DFT results

In experiments on GeIrNb (Pnma), the volume is 15.52 Å³/atom (diffraction). PBEsol predicts that GeIrNb (P-42m, #111) has a volume per atom of 18.0 Å3/atom.